{"formula": "Pb2 S1 Se1", "sg": "Pmmn, no. 59", "case": "at 1.5 GPa", "xc": "PBE+rVV10L", "remark": "doubtful: it includes the strain energy of another functional's geometry", "enthalpy with the P4/nmm phase taken as zero [meV per atom]": -1.29}
{"formula": "Bi1 Ga1 In2 O6", "sg": "R3, no. 146", "xc": "DFT (PBE)", "theoretical Eg (direct) [eV]": 2.422}
{"formula": "O4 Ta1 V1", "sg": "P2₁/c, no. 14", "case": "same cell size and shape as TaNbO₄", "xc": "DFT (PBEsol)", "average nearest-neighbor distance [Å]": 1.996, "average nearest-neighbor distance at the 6-coordinate V site [Å]": 2.045}
{"formula": "H", "sg": "Cmmm, no. 65", "case": "under +2.25% shear between [010] and [100]", "xc": "r2SCAN+D3(BJ)", "E(ε) − E(0) [meV per atom]": 0.034, "τ [GPa]": 0.030}
{"formula": "Al6 Mg4 O12 S1", "sg": "I4̄3m, no. 217", "case": "same cell size and shape as Cd₄Al₆O₁₂S", "xc": "DFT (PBE)", "theoretical Eg (direct) [eV]": 3.171}
{"formula": "CeO2", "sg": "I41/amd", "experiment": "CeO2 (cubic fluorite, Fm-3m): smallest direct gap = 3.27 eV (powder, UV-vis absorption)", "xc": "hybrid DFT (HSE06)", "theoretical Eg (direct) [eV]": 3.493}
{"formula": "Ti2Mn2GaC3", "sg": "P63/mmc", "xc": "DFT (PBE)", "formation energy from the elements [eV atom⁻¹]": -0.50}
{"formula": "Hf1 Mo1 N2", "sg": "P6̄m2, no. 187", "xc": "MACE-MPA-0 (machine-learned potential)", "mean atomic volume [Å^3/atom]": 12.4}